Pt3Zn5 (space group Pmm2, no. 25)
functional: PBE
lattice constant a: 4.542 Å
lattice constant b: 5.636 Å
lattice constant c: 4.634 Å
density: 12.77 g/cm³
mean distance to the nearest neighbour: 2.642 Å
shortest distance from Zn to its first shell of neighbours: 2.621 Å

EuPbS2 (space group R-3m, no. 166), -1.5% biaxial strain in the (0001) plane
functional: PBE
lattice constant a: 4.150 Å
lattice constant c: 20.96 Å
density: 6.744 g/cm³
mean distance to the nearest neighbour: 2.941 Å
shortest distance from Eu to its first shell of neighbours: 2.916 Å
longest distance from Eu to its first shell of neighbours: 2.916 Å

PbBi6Te10 (space group R-3m, no. 166)
functional: PBE+D3(BJ)
lattice constant a: 4.403 Å
lattice constant c: 101.7 Å
density: 7.983 g/cm³
mean distance to the nearest neighbour: 3.113 Å
shortest distance from Te to its first shell of neighbours: 3.065 Å
longest distance from Te to its first shell of neighbours: 3.243 Å
expt.: a = 4.401, c = 102.538 Å (powder X-ray diffraction)

rutile niobium dioxide, at 6 GPa
functional: PBEsol
lattice constant a: 4.885 Å
lattice constant c: 2.862 Å
density: 6.072 g/cm³
mean distance to the nearest neighbour: 1.993 Å
expt.: NbO2 (rutile type, P42/mnm) at ambient pressure: a = 4.84, c = 2.99 Å (powder), density 5.9 g/cm³

SnMgO2 (space group P4mm)
functional: rev-vdW-DF2
lattice constant a: 3.868 Å
lattice constant c: 4.799 Å
density: 4.046 g/cm³
mean distance to the nearest neighbour: 2.056 Å

Nb2CN (space group P-3m1, no. 164), P-3m1 order with 8% unlike pairs
functional: PBEsol
lattice constant a: 3.019 Å
lattice constant c: 16.25 Å
density: 8.224 g/cm³
mean distance to the nearest neighbour: 2.184 Å

NaTlO2 (space group R-3m, no. 166)
functional: PBEsol
lattice constant a: 3.367 Å
lattice constant c: 16.49 Å
density: 7.984 g/cm³
mean distance to the nearest neighbour: 2.344 Å
expt.: a = 3.351, c = 16.52 Å (CsCl2I type)

PbSiGe2 (space group P-4m2, no. 115)
functional: r2SCAN
lattice constant a: 4.154 Å
lattice constant c: 6.019 Å
density: 6.084 g/cm³
mean distance to the nearest neighbour: 2.513 Å
shortest distance from Ge to its first shell of neighbours: 2.457 Å
longest distance from Ge to its first shell of neighbours: 2.682 Å